Calculated properties

Compound & Symmetry & Case & Method & Result & lab value \\
\hline
SrSiNb2O8 & C2/m & - & HSE06 & calculated direct band gap 6.049 eV & - \\
InGa3P2As2 & P3m1 & - & LDA & calculated direct band gap 0.544 eV & - \\
Y2S3 & R-3c & - & DD-r2SCANH & calculated direct band gap 4.238 eV & Y2S3 (monoclinic, P21/m): band gap 2.58 eV \\
rhombohedral BiK$_{2}$LiBr$_{6}$ & R3, #146 & - & PBEsol & calculated direct band gap 3.352 eV & - \\
CuAu-ordered AlGaN$_{2}$ & - & +2.25% shear strain between [100] and [001] & HSE06 & calculated direct band gap 4.182 eV; strain energy E$_{s}$ 3.040 meV/atom; shear stress σ$_{s}$ 3.987 GPa & - \\
TiO$_{2}$(B) & - & -0.5% uniaxial strain along [010] & PBEsol & calculated direct band gap 3.010 eV & unstrained TiO2 (anatase, I41/amd): smallest direct gap 3.5 eV \\
WSTe & R3m & - & HISS & calculated direct band gap 2.091 eV & - \\
monoclinic GaYSc$_{2}$N$_{4}$ & C2/m, #12 & on the lattice of Sc2InGaN4 & HSE06 & calculated direct band gap 2.193 eV & - \\
monoclinic TiZr$_{2}$Zn$_{3}$N$_{6}$ & C2/m, #12 & - & PBEsol & calculated direct band gap 1.340 eV & - \\
monoclinic SnAg$_{2}$BaS$_{2}$Se$_{2}$ & C2, #5 & +2% biaxial strain in the (001) plane, other dimensions held & HSE06 & calculated direct band gap 1.844 eV; strain energy E$_{s}$ 4.380 meV/atom; mean in-plane stress σ$_{∥}$ (positive = tensile) 1.204 GPa & - \\
cubic TaAlBa$_{2}$O$_{6}$ & Fm-3m, #225 & - & r2SCAN+rVV10 & calculated direct band gap 4.139 eV & - \\
orthorhombic GaAl$_{3}$P$_{3}$As & Pmm2, #25 & - & r2SCAN+D3(BJ)-ATM & calculated direct band gap 1.841 eV & - \\
tetragonal CdRb$_{3}$H$_{5}$ & I4/mcm, #140 & +2.4% biaxial strain in the (001) plane & HSE06 & calculated direct band gap 4.239 eV & - \\
SrZrO3 & R3c & - & DD-RSH-CAM & calculated direct band gap 6.901 eV & - \\
InYTe2 & R3m & - & HSE06 & calculated direct band gap 1.784 eV; hole eff. mass (directional harmonic avg.) 0.184 m_0 & - \\
rhombohedral Al4C3 & R-3m & +2% biaxial strain in the (10-10) plane, other dimensions held & DD-r2SCANH & calculated direct band gap 3.093 eV & - \\
monoclinic HgCs$_{2}$Br$_{3}$Cl & Cm, #8 & - & HSE06 & calculated direct band gap 3.572 eV & - \\
Mg3Nb2O8 & R-3m & on the lattice of Mg3V2O8 & revM11 & calculated direct band gap 11.92 eV & - \\
ZrS2 & C2/m & - & evGW0@r2SCAN & calculated direct band gap 2.074 eV & - \\
cubic NbInSr$_{2}$O$_{6}$ & Fm-3m, #225 & - & DD-r2SCANH+SOC & calculated direct band gap 6.199 eV & - \\
rhombohedral AuSr$_{2}$P & R3m, #160 & - & BLYP & calculated direct band gap 0.742 eV & - \\
monoclinic SiAs & C2/m, #12 & - & LDA & calculated direct band gap 0.638 eV & band gap 1.45 eV (powder, diffuse reflectance) \\
monoclinic SiP & C2/m, #12 & - & r2SCAN+D3(BJ) & calculated direct band gap 1.263 eV & SiP (Cmc21): band gap 1.71 eV \\
rhombohedral Ga$_{2}$In$_{5}$P$_{5}$As$_{2}$ & R3m, #160 & at 3 GPa & DD-RSH-CAM & calculated direct band gap 1.089 eV & - \\